Compound; Space group; System; Theory; V/N [A^3/atom]; measured
Ga2AlBN4; Pm; -1% biaxial strain in the (001) plane; SevenNet-0 (machine-learned potential); 9.7; -
PtTaS2Se2; C2/m; -; rVV10; 22.2; -
Ta3NbC4; R-3m; +3% biaxial strain in the (0001) plane; DFT-LDA; 11.2; -
rock-salt titanium nitride; Fm-3m; ε_biax = -1% in the (110) plane; GGA-PBEsol; 9.2; unstrained TiN (Fm-3m): volume 9.51 Å³/atom (diffraction)
Ni3Ag2Cu7; P-4m2; -; PET-OMat-S (machine-learned potential); 12.5; -
Ga5AsSb4; P4/mmm; -; r²SCAN; 22.3; -
ordered Hf0.5Zr0.5O2; P21/c; -; MACE-MPA-0 (machine-learned potential); 13.0; -
SnCu4Sb10; R3m; -; DFT-LDA; 30.4; -
NiPdSi2; P21/m; ε_biax = +0.75% in the (001) plane; GGA-PBE; 13.8; -
Be12Ti; I4/mmm; -; GGA-PBE; 8.5; -
TlScS2; P63/mmc; -; GGA-PBEsol; 22.2; -
half-Heusler NiYbSb; -; ε_biax = +1.2% in the (001) plane; SevenNet-l3i5 (machine-learned potential); 22.0; unstrained NiYbSb (F-43m): volume 20.23 Å³/atom (diffraction)
Ti2NCl; P-6m2; -; GGA-PBE; 12.5; -
ordered In0.75Al0.25Sb; Pmm2; -; GGA-PBEsol; 32.8; -
AlFeLa2O6; R-3; -; SevenNet-0 (machine-learned potential); 11.8; -
ordered ZnS0.5Se0.5; P-4m2; ε_biax = -1.5% in the (100) plane; GGA-PBEsol; 20.4; -
AlCrB3; Cm; -; GGA-PBE; 9.2; -
HfTiC2; R-3m; -2.25% biaxial strain in the (0001) plane; PET-OMat-S (machine-learned potential); 11.0; -
Si; Ia-3; at 4.5 GPa; EDIP (force field); 18.0; Si (Ia-3) at ambient pressure: volume 18.26 Å³/atom (diffraction)
B2 AgLi; -; -; GGA-PBE; 16.0; volume 15.90 Å³/atom (diffraction)
ordered AlSe0.5S0.5; R3m; ε_biax = -1.2% in the (0001) plane; PBE+D4; 22.3; -
NiPt2Ge2; Amm2; -; MACE-MPA-0 (machine-learned potential); 15.4; -
CrMgO3; Pm-3m; -; CHGNet 0.3.0 (machine-learned potential); 10.7; -
Lu2YScO6; R32; -; MACE-MPA-0 (machine-learned potential); 13.8; -
AlInNSb; P3m1; ε_[0001] = +1%, uniaxial; DFT-LDA; 20.9; -
CsCl-type ruthenium monosilicide; Pm-3m; -; GGA-PBE; 12.7; -
GaScO3; R32; under an applied pressure of 16 GPa; PET-OMAD-S (machine-learned potential); 9.9; -
ordered Cd0.5Zn0.5S; I-42d; -; GGA-PBE; 22.9; -
AlMnGd2O6; R-3; under an applied pressure of 4 GPa; GGA-PBE; 10.9; -
AgCu3V2F12; Cmmm; -; PBE+U; 13.5; -
TiSiO4 (titanium orthosilicate); Cmmm; ε_biax = +3% in the (001) plane; rigid-ion Morse (force field); 9.7; -
Ti2ZrO6; C2; ε_biax = -1.5% in the (100) plane; rigid-ion Morse (force field); 21.2; -